Computed values

[r²SCAN+D3(BJ)] InBa2O3Br (space group P4/nmm, no. 129), (001) biaxial strain, ε∥ = +2%, ε⊥ = 0 (remark: without LO-TO splitting): highest phonon wavenumber at q = 0 (without LO–TO splitting) = 584 1/cm
[r2SCAN] rhombohedral TiBaO3 (space group R3m, no. 160), ε_biax = +3% in the (10-10) plane: strain energy per atom = 12.71 meV per atom, ⟨σ∥⟩ (tension positive) = 5.225 GPa
[PBEsol] NbCoPtSi2 (space group I-4m2): elastic stiffness coefficient c33 = 374.0 GPa, elastic stiffness coefficient c44 = 55.82 GPa, Voigt-Reuss-Hill Poisson ratio ν_VRH = 0.340, polycrystalline P-wave velocity = 5.770 km/s, polycrystalline shear wave velocity = 2.838 km/s, θD^el = 395.3 K
[HSE06] CdNaRbS2 (space group I-4m2, no. 119): formation energy per atom = -1.00 eV per atom
[r2SCAN] AuPd2V (space group P4/mmm, no. 123): formation energy per atom = -0.21 eV per atom
[LDA] Zn2RhSc (space group I4/mmm, no. 139): calculated bandgap = 0.00 eV
[PBEsol] Ga2NiRhSr (space group I-4m2, no. 119): in-plane ρλ product = 21.80 10⁻¹⁶ Ω m², out-of-plane (c-axis) ρλ product = 13.36 10⁻¹⁶ Ω m², Voigt-Reuss-Hill Poisson ratio ν_VRH = 0.281, polycrystalline P-wave velocity = 4.347 km/s, polycrystalline shear wave velocity = 2.397 km/s, θD^el = 302.8 K
[PBEsol] Mg4Si3GeN8 (space group P1), +1.2% uniaxial strain along [010]: static εr = 9.0
[MACE-MPA-0+D3(BJ) (machine-learned potential)] AlGa2In2As3P2 (space group Cm, no. 8): mean atomic volume = 23.9 Å^3/atom
[PBEsol] NiPt4Co (space group P4/mmm, no. 123), +0.75% uniaxial strain parallel to [100]: lowest q = 0 optical phonon frequency ν_opt (minus sign if imaginary) = 67.83 1/cm
[r2SCAN] Bi3Sn4Cs (space group P4/mmm, no. 123): lowest q = 0 optical phonon frequency ν_opt (minus sign if imaginary) = 25.00 1/cm
[v2-sregTM] ZrAuIn (space group P-6m2) (remark: doubtful: the cell's symmetry or starting geometry may have kept it from a lower structure): density of states within about 0.4 eV of the Fermi energy = 0.615 states/eV per atom
[r2SCAN] BeMnGeSiAs4 (space group I-4, no. 82): lattice constant a = 5.548 Å, cell parameter along the c axis = 11.05 Å, ρ_calc = 4.536 g/cm^3, average nearest-neighbour interatomic distance = 2.349 Å
[r2SCAN] tetragonal GaAgS2: formation energy per atom = -0.64 eV per atom [lab value: formation enthalpy = -302.8 kJ/mol (298 K, EMF)]
[PBEsol] Zr6CuSn (space group Pm-3): bulk resistivity at room temperature = 40.3 micro-ohm cm
[PET-OMAD-S (machine-learned potential)] MgCaGe (space group P6_3mc, no. 186) (remark: without LO-TO splitting): highest phonon wavenumber at q = 0 (without LO–TO splitting) = 282 1/cm
[PBEsol] BaCa4Cd (space group P4/mmm), -3% biaxial strain in the (001) plane (remark: doubtful): strain energy per atom = 6.705 meV per atom
[LDA (VWN)] GaTlFr2Cl6 (space group Fm-3m, no. 225): electron effective mass = 0.38 m_0
[HSE06] Ba4SeS2Te (space group Pmmm): lattice constant a = 4.685 Å, lattice constant b = 6.661 Å, cell parameter along the c axis = 9.397 Å, ρ_calc = 4.643 g/cm^3, average nearest-neighbour interatomic distance = 3.280 Å
[SG4] MgZr2Zn (space group P4/mmm) (remark: without LO-TO splitting): highest phonon wavenumber at q = 0 (without LO–TO splitting) = 317 1/cm
[HSE06] CdMg5O6 (space group P-3m1, no. 164) (remark: doubtful: it includes the strain energy of another functional's geometry): formation energy per atom = -2.47 eV per atom
[r2SCAN] Fe3N2 (space group I4/mmm), -0.75% uniaxial strain along [100] (remark: not the ground state; doubtful: the cells may be in different spin or electronic states, so their differences needn't come from the stated change): cell parameter along the c axis = 11.70 Å, ρ_calc = 6.655 g/cm^3, average nearest-neighbour interatomic distance = 1.930 Å, distance from iron to the closest atom in its first coordination shell = 1.855 Å, longest Fe–X distance (X = first-shell neighbor) = 2.106 Å, average strain perpendicular to the loading direction = -0.001 %
[HSE06] zinc-blende InN, 7.5 GPa: mean atomic volume = 14.8 Å^3/atom [lab value: InN (P63mc) at ambient pressure: volume = 15.39 Å³/atom (diffraction)]
[HSE06] Mo2Ru2Nb3 (space group R-3m, no. 166): mean atomic volume = 15.7 Å^3/atom
[PBEsol] In2Zn2SrBa (space group Cm, no. 8): calculated bandgap = 0.00 eV
[r2SCAN] MgZn3Se3Te (space group Amm2), +3% biaxial strain in the (001) plane, other dimensions held (remark: without LO-TO splitting): highest phonon wavenumber at q = 0 (without LO–TO splitting) = 258 1/cm
[PBEsol] Ga2Ru2Ge (space group P-3m1, no. 164): elastic stiffness coefficient c33 = 314.3 GPa, elastic stiffness coefficient c44 = 42.63 GPa, unscreened plasma energy averaged over polarisation directions = 5.019 eV, Drude plasma frequency for light polarized in the basal plane = 5.292 eV, Drude ħω_p (c-axis component) = 4.423 eV, direction-averaged resistivity scaling figure of merit (ρ0λ) = 11.10 10⁻¹⁶ Ω m²
[r2SCAN] RuCrTa2N2 (space group P4mm, no. 99): mean atomic volume = 11.5 Å^3/atom
[SOGGA] AlTi2 (space group P-62m, no. 189): formation energy per atom = -0.25 eV per atom
[r2SCAN] orthorhombic In2Ba2O5, +1.2% uniaxial strain parallel to [100]: static εr = 14.6
[r2SCAN] GaAlPdRu (space group Pmmm, no. 47), using the RuPdZnGa cell parameters: density of states within about 0.2 eV of the Fermi energy = 0.270 states/eV per atom, Fermi velocity averaged over the Fermi surface = 5.866 10⁵ m/s, unscreened plasma energy averaged over polarisation directions = 4.930 eV, direction-averaged resistivity scaling figure of merit (ρ0λ) = 17.29 10⁻¹⁶ Ω m²
[AM05] GeSi3 (space group Pmmn, no. 59) (remark: without LO-TO splitting): highest phonon wavenumber at q = 0 (without LO–TO splitting) = 498 1/cm [lab value: Si0.75Ge0.25 (diamond-type random alloy, Fd-3m): highest zone-centre phonon = 502 cm⁻¹ (film, 300 K, Raman scattering)]